DFT results

Bi2ScO4F (P4/mmm, no. 123) by HSE → calculated band gap 2.60 eV
RbKTeO3 (P-3) by HSE → calculated band gap 4.75 eV
K3Ag(SCN)4 (P2_1/c, no. 14) by HSE → calculated band gap 4.83 eV
HgCdGeSe4 (I-4, no. 82) by r²SCAN+rVV10 → calculated band gap 1.00 eV
K2Y4Cu4S9 (C2/m, no. 12) by HSE → calculated band gap 1.82 eV
CsPb2CrBr8 (P-1, no. 2) by HSE → calculated band gap 2.97 eV
CaAuBi (R3m) by HSE → calculated band gap 0.00 eV
VNi9Zn2 (P4/mmm, no. 123) by r²SCAN → calculated band gap 0.00 eV
Ba2ScTaS6 (R-3m, no. 166) by HSE → calculated band gap 0.89 eV
RbPbI3 (Pnma, no. 62) by HSE → calculated band gap 3.13 eV
SrCaSn2As2 (P4mm, no. 99) by r²SCAN+rVV10 → calculated band gap 0.00 eV
Ca2Pt2In (Immm) by r²SCAN → calculated band gap 0.00 eV
NiIrSe6 (P-1, no. 2) by r²SCAN → calculated band gap 0.20 eV
CH5BN2S (Pnma, no. 62) by HSE → calculated band gap 5.03 eV
CaTi2O4 (Pnma, no. 62) by HSE → calculated band gap 2.11 eV
AgInSnSe4 (Imma, no. 74) by HSE → calculated band gap 0.62 eV; vs measured: AgInSnSe4 (tetragonal): band gap = 0.94 eV
AuTeI (P2_1/c, no. 14) by HSE → calculated band gap 1.39 eV; vs measured: optical gap = 0.9 eV (approximate value, spectral reflectance)
WSb2O6 (P2_1, no. 4) by HSE → calculated band gap 2.71 eV; vs measured: WSb2O6 (P-1): band gap = 2.38 eV (nanostructure, UV-vis absorption edge of a suspension)
C14H8O3 (C2/c, no. 15) by HSE → calculated band gap 2.82 eV
Cs2Sn2Ge2O7 (P-3m1, no. 164) by HSE → calculated band gap 3.68 eV
K2Pu3O6 (C2/m, no. 12) by HSE → calculated band gap 0.16 eV
NiMnCr2O6 (R3, no. 146) by HSE → calculated band gap 2.95 eV
Ruddlesden-Popper Ba2SnO4 (I4/mmm, no. 139) by GW (G0W0@r²SCAN) → calculated band gap 4.80 eV
Sc6BiAs2P3 (C2/m, no. 12) by r²SCAN → calculated band gap 0.00 eV